Computed values

Ca$_{2}$AuPd in No. 123; DFT (LDA) (remark: without LO-TO splitting); top optical phonon 219 cm⁻¹
WHfTiO6 in P312; PET-OMat-S (machine-learned potential) (remark: without LO-TO splitting); top optical phonon 694 cm⁻¹
InAlGa2Sb4 in Amm2; DFT (PBEsol) (remark: without LO-TO splitting); top optical phonon 309 cm⁻¹
ordered Cd$_{0.5}$Hg$_{0.5}$Se$_{0.5}$Te$_{0.5}$ in No. 156; Stillinger-Weber (force field) (remark: without LO-TO splitting); top optical phonon 239 cm⁻¹
NaSrInF$_{6}$ in No. 149, on the lattice of NaSrGaF6; PET-MAD-S 1.6 (machine-learned potential) (remark: without LO-TO splitting); top optical phonon 538 cm⁻¹
Zn$_{2}$HgBiI$_{3}$ in No. 6; DFT (r2SCAN) (remark: without LO-TO splitting); top optical phonon 205 cm⁻¹
ZnPt$_{2}$In in No. 25; DFT (r2SCAN) (remark: without LO-TO splitting); top optical phonon 191 cm⁻¹
Zn$_{3}$SSe$_{2}$ in No. 119; DFT (PBEsol) (remark: without LO-TO splitting); top optical phonon 295 cm⁻¹
CsLaMo$_{2}$O$_{8}$ in No. 164; DFT (PBEsol) (remark: without LO-TO splitting); top optical phonon 948 cm⁻¹
Ta$_{5}$MoN$_{6}$ in No. 189; DFT (PBEsol) (remark: without LO-TO splitting); top optical phonon 611 cm⁻¹
δ-AuSn in No. 194, +3% uniaxial strain along [1-100]; DFT (r2SCAN) (remark: doubtful: the k-mesh, or the interpolation on it, may be too coarse; without LO-TO splitting); top optical phonon 158 cm⁻¹
Al$_{6}$WO$_{12}$ in No. 148; SevenNet-0 (machine-learned potential) (remark: without LO-TO splitting); top optical phonon 868 cm⁻¹
SrRh$_{2}$B$_{2}$N in No. 139; optB88-vdW (remark: without LO-TO splitting); top optical phonon 1135 cm⁻¹
CsKLi$_{2}$ZrTe$_{4}$ in No. 3; DFT (r2SCAN) (remark: without LO-TO splitting); top optical phonon 353 cm⁻¹
Li$_{3}$LaSb$_{2}$ in No. 164; SevenNet-l3i5 (machine-learned potential) (remark: without LO-TO splitting); top optical phonon 341 cm⁻¹
Ir7Ga in Fm-3m; HSE12 (remark: without LO-TO splitting); top optical phonon 223 cm⁻¹
TiCuAl in Imma; DFT (PBEsol) (remark: without LO-TO splitting); top optical phonon 499 cm⁻¹
WV$_{2}$C$_{2}$ in No. 166, on the lattice of TiV2C2; SevenNet-l3i5 (machine-learned potential) (remark: without LO-TO splitting); top optical phonon 484 cm⁻¹
RhSb in P63/mmc; MACE-MPA-0 (machine-learned potential) (remark: without LO-TO splitting); top optical phonon 182 cm⁻¹
ordered BeTe$_{0.75}$Se$_{0.25}$ in No. 38, +1% biaxial strain in the (010) plane; PET-MAD-S 1.6+D3(BJ) (machine-learned potential) (remark: without LO-TO splitting); top optical phonon 517 cm⁻¹
ordered GeS$_{0.25}$Se$_{0.25}$Te$_{0.5}$ in No. 160, -1% biaxial strain in the (0001) plane; DFT (PBEsol) (remark: without LO-TO splitting); top optical phonon 229 cm⁻¹
LaOsSi3 in I4mm; DFT (PBEsol) (remark: without LO-TO splitting); top optical phonon 402 cm⁻¹
wurtzite gallium monoarsenide in No. 186, +6.75% shear strain between [0001] and [11-20]; DFT (r2SCAN) (remark: without LO-TO splitting); top optical phonon 267 cm⁻¹ [measured: GaAs (P63mc): highest zone-centre phonon 267 cm⁻¹ (nanostructure, Raman scattering at room temperature)]
1T-PtS2 in P-3m1; DFT (LDA) (remark: doubtful: it relaxed to a cell whose proportions differ from the given one's by over 8%; without LO-TO splitting); top optical phonon 338 cm⁻¹ [measured: PtS2 (P-3m1): highest zone-centre phonon 343 cm⁻¹ (film, Raman)]